Calculated properties

Calculations on tetragonal ZrTi2N3 [I4/mmm, No. 139] with PBEsol yield an average volume per atom of 10.3 Å3/atom. With GLLB-SC, we obtain for rhombohedral K3TaSeTe3 [R3m, No. 160] (-1% uniaxial deformation along [0001]) a calculated bandgap energy of 2.43 eV. With r²SCAN, we obtain for LuNb2Al4 [I4/mmm] (+3% biaxial strain in the (001) plane, other dimensions held) a calculated bandgap energy of 0.00 eV. With SevenNet-0 (machine-learned potential), we obtain for MnFeIr2Co2In2 [I222] a K0 of 181 GPa. With r²SCAN, we obtain for AgCrTe2 [R-3m] a D(E) averaged from about 0.2 eV below to about 0.2 eV above EF of 0.073 states/eV per atom, a spin polarization near EF of 87.28 %, a Voigt–Reuss–Hill shear modulus of 11.54 GPa, a Young's modulus (Voigt–Reuss–Hill average) of 31.99 GPa, a c11 of 64.19 GPa and a c12 of 22.44 GPa. Calculations on orthorhombic FeRu3Al12 [Amm2, No. 38] with SG4 yield a calculated bandgap energy of 0.00 eV. With r²SCAN, we obtain for WV2C [Cmcm] (+1% uniaxial strain along [100]) an average volume per atom of 11.3 Å3/atom. With PET-MAD-S 1.6 (machine-learned potential), we obtain for Ru2NiAgAl2 [P4mm] (at 5 GPa) an average volume per atom of 13.2 Å3/atom. With LDA, we obtain for CuGa2Te4 [P-42m] a ΔEf of -0.20 eV atom⁻¹. With PBEsol, we obtain for monoclinic BaCoSeSO8 [Cm, No. 8] (moments aligned in the same direction) an average volume per atom of 14.2 Å3/atom. With PBEsol, we obtain for rhombohedral Ga4P3As [R3m, No. 160] a mh* (harmonic average over directions) of 0.181 m_0. With r²SCAN, we obtain for orthorhombic Sn [Cmcm, No. 63] (-1.5% (001) biaxial strain) a longest Sn bond length in the first coordination shell of 2.876 Å and an εzz (z normal to the (001) plane) of 0.986 %. With HISS, we obtain for orthorhombic ZrCoNi [Cmcm, No. 63] a Debye temperature (elastic) of 381.3 K. With PBEsol, we obtain for hexagonal CrCoGe [P63/mmc, No. 194] a lattice parameter a of 4.047 Å, a unit cell dimension c of 5.001 Å, a density of 8.597 g/cc and an average distance from each atom to its closest neighbor of 2.391 Å. Experiment gives CrCoGe (P63/mmc) a = 4.092, c = 5.145 Å (300 K, diffraction). Calculations on monoclinic Cd2Sn2SiO8 [C2/m, No. 12] (external pressure of 7.5 GPa) with r²SCAN yield an average volume per atom of 12.0 Å3/atom. With PBEsol, we obtain for triclinic Li2SnI4 [P-1, No. 2] (C2/m ordered phase) a lattice parameter a of 4.384 Å, a lattice constant b of 7.321 Å, a unit cell dimension c of 8.142 Å, a density of 4.651 g/cc and an average distance from each atom to its closest neighbor of 2.917 Å. With r²SCAN, we obtain for rhombohedral Ti3NbC2N2 [R3m, No. 160] (-4.5% uniaxial deformation along [11-20]) a lattice parameter a of 3.047 Å, a unit cell dimension c of 30.36 Å, a density of 6.060 g/cc, an average distance from each atom to its closest neighbor of 2.112 Å, a shortest Nb–neighbor distance in the first coordination shell of 2.167 Å and a longest Nb bond length in the first coordination shell of 2.242 Å. Calculations on VGe2 [I4/mmm] with PBEsol yield a K0 of 147 GPa. With PET-MAD-S 1.6 (machine-learned potential), we obtain for Ti2RuNiBi2 [I-42d] (-0.8% biaxial strain in the (001) plane) a strain-induced change in total energy of 1.622 meV atom⁻¹ and a mean in-plane stress σ∥ (positive = tensile) of -1.711 GPa. Calculations on orthorhombic LaPdGaSi [Cmcm, No. 63] with HSE06 (remark: without LO-TO splitting) yield an ω_max(Γ) of 311 1/cm. Calculations on tetragonal K2SCl4I2 [I4/mmm, No. 139] with r²SCAN yield a mh* (harmonic average over directions) of 1.082 m_0. With PBEsol, we obtain for rhombohedral CrMnCo4Al2 [R-3m, No. 166] a ΔEf of -0.29 eV atom⁻¹. With r²SCAN, we obtain for tetragonal Co2Ag2Ru [I4mm, No. 107] (remark: doubtful: it relaxed to a cell whose proportions differ from the given one's by over 8%) a D(E) averaged from about 0.2 eV below to about 0.2 eV above EF of 0.567 states/eV per atom, a spin polarization near EF of -43.91 % and a maximum local spin moment of 2.164 Bohr magnetons. Calculations on tetragonal W6CoMn2Ni3 [P4mm, No. 99] (using the Fe6CoMn2Ni3 cell parameters) with PBEsol yield an average distance from each atom to its closest neighbor of 2.454 Å and an average W-site bond length (12 nearest neighbors) of 2.466 Å. Calculations on monoclinic MgZnHfO4 [Cm, No. 8] with r2SCAN+rVV10 yield a calculated lowest direct band-gap energy E_dir of 3.651 eV. Calculations on Sr2CuTeO6 [I4/m] with LDA yield a maximum local spin moment of 0.574 Bohr magnetons. As measured, it has an ordered moment of 0.69 μB (for Cu, at 1.5 K, by neutron diffraction). With HSE06+D3(BJ), we obtain for InSbTe3 [Cmm2] (remark: doubtful: it includes the strain energy of another functional's geometry) a configurational energy (Cmc21 ordering taken as zero) of 35.15 meV atom⁻¹. With HSE06, we obtain for orthorhombic Nb11W [Immm, No. 71] (+1.5% strain along [010], no Poisson relaxation) a D(E) averaged from about 0.4 eV below to about 0.4 eV above EF of 1.119 states/eV per atom. Calculations on tetragonal Cu3FePdNi3 [P4mm, No. 99] with SevenNet-l3i5 (machine-learned potential) yield a c44 of 90.71 GPa, a ν_VRH of 0.350, a longitudinal wave speed cL in a polycrystal of 4.619 km/s, a polycrystalline transverse sound velocity of 2.221 km/s and a Debye temperature (elastic) of 325.6 K. Calculations on trigonal W2Mo2S5Te3 [P3m1, No. 156] with HSE06+D3(BJ) yield a calculated lowest direct band-gap energy E_dir of 1.001 eV. Calculations on SrSn3Ti4O12 [Amm2] (at 8 GPa) with GW (G0W0@r2SCAN) yield a calculated bandgap energy of 2.44 eV. Calculations on cubic YCuO3 [Pm-3m, No. 221] with PBEsol yield a ΔEf of -1.94 eV atom⁻¹.